Calculated properties

HgCs₂O₂ (space group I4/mmm)
functional: r²SCAN
atomic volume: 28.4 Å³ per atom
observed: volume 27.46 Å³/atom (diffraction)

rock-salt gallium telluride (space group Fm3̄m)
functional: r2SCAN+rVV10
atomic volume: 24.7 Å³ per atom
observed: GaTe (C2/m): volume 29.94 Å³/atom (diffraction)

Sc₂LaTe₄ (space group Cmcm)
functional: r2SCAN+rVV10
crystal density: 5.86 g cm⁻³
formation energy with respect to competing phases: 33 meV atom⁻¹
cohesive energy of the solid: 4.81 eV atom⁻¹
total density of states (TDOS) at E_F: 0.47 per eV per atom

Ga₄As₃P(100) surface (space group P4̄3m)
functional: r²SCAN
surface energy: 1.09 J m-2

Ag₂CaTe₂ (space group P3̄m1)
functional: HSE
calculated smallest valence-to-conduction band separation at the same k-point: 1.83 eV
calculated E_g^SOC: 1.56 eV

Pd₅Y₃ (space group P6̄2m)
functional: r²SCAN
crystal density: 8.23 g cm⁻³
formation energy with respect to competing phases: 25 meV atom⁻¹
cohesive energy of the solid: 5.01 eV atom⁻¹
total density of states (TDOS) at E_F: 0.49 per eV per atom

yttrium thiophosphate(112) surface (space group I4₁/acd), slab: large
functional: the study of adsorption in HSE06+D4 (starting from r2SCAN+rVV10's structures)
adsorption energy E_ads of CO calculated using HSE06 with the D4 dispersion correction: -0.68 eV

ZnCdCa₂S₄ (space group I4̄2m)
functional: r²SCAN
electron DOS mass: 0.27 m_0
density of states effective mass of holes m_dh: 4.27 m_0
minimum CB to CB+1 separation ΔE_min around the CBM: 1.02 eV
minimum directional electron effective mass: 0.26 m_0
electron effective mass in the heaviest direction: 0.32 m_0
absolute CBM offset between spin channels: 0.00 eV

Be₂PbK₂F₈ (space group R3̄m)
functional: r²SCAN
calculated smallest valence-to-conduction band separation at the same k-point: 6.24 eV

Cr5Se8 (space group C2/m)
functional: r2SCAN+rVV10
degree of elongation of the equilibrium particle shape: 1.32
Wulff shape flatness: 1.38
relative area of the most exposed facet family in the Wulff construction: 40 %
Wulff-averaged surface energy: 0.56 J m-2
formation energy of a 5 nm nanoparticle: -0.665 eV atom⁻¹
sphericity of the equilibrium crystal shape: 0.85

Ni7Si3 (space group C2/m)
functional: r2SCAN+rVV10
crystal density: 7.83 g cm⁻³
formation energy with respect to competing phases: 33 meV atom⁻¹
cohesive energy of the solid: 5.35 eV atom⁻¹
total density of states (TDOS) at E_F: 0.50 per eV per atom

Zn₄TeS₃(110) surface (space group P4̄3m)
functional: band alignment in G0W0 (on r2SCAN's bands)
G0W0 ionization potential of the most stable surface: 6.81 eV
EA (G0W0): 4.16 eV

Mn₄Ce₃Si₄ (space group Immm)
functional: r²SCAN
remark: the magnetic order is undecided
magnetization M: 0.08 μB per atom

K₂SiSe₃ (space group P1̄)
functional: HSE
calculated smallest valence-to-conduction band separation at the same k-point: 3.19 eV

ScCeSb (space group I4/mmm)
functional: r2SCAN+rVV10
magnetization M: 0.96 μB per atom

barium azide (space group P2₁/m)
functional: r²SCAN
compression modulus: 39 GPa
observed: bulk modulus 42 GPa